Simulation summary

TaW$_4$ [R-3m], under biaxial strain of +2% in the (11-20) plane, other dimensions fixed by PBEsol (remark: without LO-TO splitting) -> top optical phonon 191 cm-1
NaBeBi [P6$_3$/mmc] by PBEsol -> elastic Debye temperature 229.1 K
MnO [Cmc2$_1$], under biaxial strain of -3% in the (001) plane, other dimensions fixed by HSE06 -> mean distance to the nearest neighbour 2.006 Å, shortest distance from Mn to its first shell of neighbours 2.006 Å, longest distance from Mn to its first shell of neighbours 2.009 Å
TaS2 [R-3m], -0.8% biaxial strain in the (0001) plane by r2SCAN+D3(BJ) -> volume 19.5 Å³/atom; vs measured: unstrained TaS2 (Fmm2): volume 35.06 Å³/atom (diffraction)